First-principles data

Task: estimate the PBEsol result for LiFeAs in P4/nmm (remark: doubtful).
Answer: lattice constant a 3.745 Å, lattice parameter c 6.093 Å, mass density 5.352 g/cm³, average nearest-neighbor distance 2.440 Å and shortest interatomic distance d_min 2.318 Å
As measured, it has a = 3.76 Å.

Q: What does LDA give for the Mo_S (q = 0) defect (site 2 of 10) in MoW4S10 in Cm, no. 8 (30-atom cell, μi = μi(pure element)) (remark: doubtful: it includes the strain energy of another functional's geometry)?
A: The ΔEf is 5.99 eV.

Q: What does r²SCAN give for Ge2Al2Se5 in P-3m1, no. 164 (remark: doubtful)?
A: The D(E) averaged from about 0.2 eV below to about 0.2 eV above EF is 0.020 states/eV per atom.

Task: estimate the LDA result for a 2D slab of γ-gallium selenide (thickness of 4 layers).
Answer: calculated band gap Eg 0.90 eV
Experimentally, GaSe (R3m) has a band gap of 3.5 eV (film, doped, 1 layer, 77 K, Scanning tunnelling spectroscopy).

Task: estimate the MACE-MPA-0 (machine-learned potential) result for Al6Pt2NiRu3 in Cmmm, no. 65 (remark: without LO-TO splitting).
Answer: top zone-centre optical mode 374 1/cm

Task: estimate the WC result for NiFeB2(010) in Amm2, no. 38 (8.7 Å slab).
Answer: D(E) averaged from about 0.2 eV below to about 0.2 eV above EF 0.522 states/eV per atom, spin polarization around the Fermi energy -19.00 % and maximum site-projected spin moment 2.129 Bohr magnetons

Task: estimate the HSE06 result for the S_Zr (q = 0) defect in a sheet of zirconium disulfide (36-atom supercell) (remark: doubtful).
Answer: electron affinity χ 4.82 eV

Task: estimate the HSE06 result for orthorhombic indium monosulfide(010) (16.0 Å slab) (remark: doubtful: the k-mesh, or the interpolation on it, may be too coarse).
Answer: workfunction 4.29 eV

Task: estimate the PBEsol result for a neutral Ag interstitial in Ca3Ag3P2As in P3 (27-atom cell).
Answer: largest atomic shift in the host crystal 1.100 Å

Q: What does PBE give for a 2D slab of Ga8Se5S3 (remark: doubtful)?
A: The electron affinity χ is 3.98 eV.

Task: estimate the PBEsol result for WHfLi2O6 in R3, no. 146.
Answer: calculated widest DOS gap near the Fermi level EF 2.999 eV and calculated gap between the highest occupied and lowest unoccupied levels 2.999 eV

Q: What does LDA give for the (11-20) surface of PbSiGe2 in P3m1 (4.2 Å film)?
A: The VBM depth below vacuum is 4.96 eV.

Task: estimate the vdW-DF-cx result for the N_i (q = 0) defect in Mo2TiHfSi4 in Pm, no. 6 (32-atom supercell).
Answer: D(E) averaged from about 0.4 eV below to about 0.4 eV above EF 0.549 states/eV per atom

Q: What does PBE give for CuPt-ordered Ga2PAs(11-20) (4.0 Å slab)?
A: The electron affinity χ is 3.65 eV.

Q: What does SevenNet-l3i5 (machine-learned potential) give for Bi2SbAs3 in Cm, no. 8?
A: The B0 is 26 GPa.

Task: estimate the LDA result for the C_N defect in alpha-lithium nitride (+1% biaxial strain in the (0001) plane, 1/8 doping) (remark: doubtful: it includes the strain energy of another functional's geometry).
Answer: ΔE_sub 4.86 eV

Task: estimate the PBEsol result for PbAu2Ca2 in P4/mbm, no. 127.
Answer: lattice constant a 7.925 Å, lattice parameter c 3.866 Å, mass density 9.319 g/cm³, average nearest-neighbor distance 2.933 Å and shortest interatomic distance d_min 2.782 Å
Measurements on it find a = 8.038, c = 3.825 Å (293 K, diffraction).

Task: estimate the PBEsol result for the (100) surface of MoP2 in C2/m (7.4 Å film).
Answer: average nearest-neighbor distance 2.400 Å, slab thickness d between the centres of the outermost atoms 5.583 Å and shortest interatomic distance d_min 2.266 Å

Q: What does PET-MAD-S 1.6 (machine-learned potential) give for B2 AuMg in Pm-3m, no. 221?
A: The B0 is 76 GPa.

Q: What does PBEsol give for the Ge_Si defect in D03 trimanganese silicide (doped with 12.5% germanium) (remark: doubtful)?
A: The lattice constant a is 5.580 Å, the average distance from the dopant site to its 8 nearest neighbors is 2.443 Å and the ΔV/V (per-atom volumes) is 0.770 %.

Task: estimate the LDA result for GeBiSbTe4 in R3m.
Answer: shear modulus (VRH average) 28.84 GPa, polycrystalline Young's modulus (Hill) 70.59 GPa, elastic stiffness constant C11 90.93 GPa, elastic stiffness constant C12 19.79 GPa and elastic stiffness constant C13 28.38 GPa

Task: estimate the PBE result for the Sb_W defect in MoWN2 in Pmm2, no. 25 (doped with 25% antimony).
Answer: D(E) averaged from about 0.4 eV below to about 0.4 eV above EF 0.454 states/eV per atom

Task: estimate the LDA result for Cu5PtNi2Co4 in Pmm2, no. 25.
Answer: calculated band gap Eg 0.00 eV

Task: estimate the LDA result for a 2D slab of MoW2S6 in Cm, no. 8 (thickness of 2 layers) (remark: doubtful).
Answer: VBM depth below vacuum 5.60 eV

Task: estimate the PBEsol result for the Al_Pt (q = 0) defect in Al4PtCo2Ru in Cmmm, no. 65 (-1.5% biaxial strain in the (001) plane ({100} in the parent tetragonal cell), 32-atom supercell).
Answer: mean outward relaxation of the nearest neighbours around the defect 0.011 Å and largest atomic shift in the host crystal 0.130 Å

Task: estimate the HSE06@PBE result for Si3H in P-3m1 (remark: doubtful: the k-points may have missed a band edge, or a crossing of bands).
Answer: calculated band gap Eg 1.49 eV

Task: estimate the PBE result for the (11-20) surface of NiAs-type CrTe in P63/mmc (8.2 Å film).
Answer: workfunction 4.29 eV

Task: estimate the PBEsol result for Ge2BiSbSe5 in Cm.
Answer: avg. distance from Se to its 4 NNs 2.820 Å

Q: What does PBE give for zinc-blende gallium antimonide(110) in F-43m, no. 216 (8.8 Å slab)?
A: The electron affinity χ is 4.02 eV.
Measurements on it find an electron affinity of 4.06 eV (single crystal, (110) face, photoelectric threshold minus gap).

Task: estimate the PBE result for the Sn_Ga defect in GaCa in Cmcm, no. 63 (doped with 8.33% tin).
Answer: D(E) averaged from about 0.4 eV below to about 0.4 eV above EF 0.522 states/eV per atom

Task: estimate the BLYP result for the Sb_Se defect (site 2 of 3) in a sheet of W3Se5S (substituted fraction x = 1/20) (remark: doubtful).
Answer: workfunction 4.74 eV

Task: estimate the SCAN result for the V_Sn (q = 0) defect (next to 1 C) in Sn3CGe2 in P3m1, no. 156 (24-atom cell, μi = μi(pure element)) (remark: doubtful: it includes the strain energy of another functional's geometry).
Answer: ΔEf 1.76 eV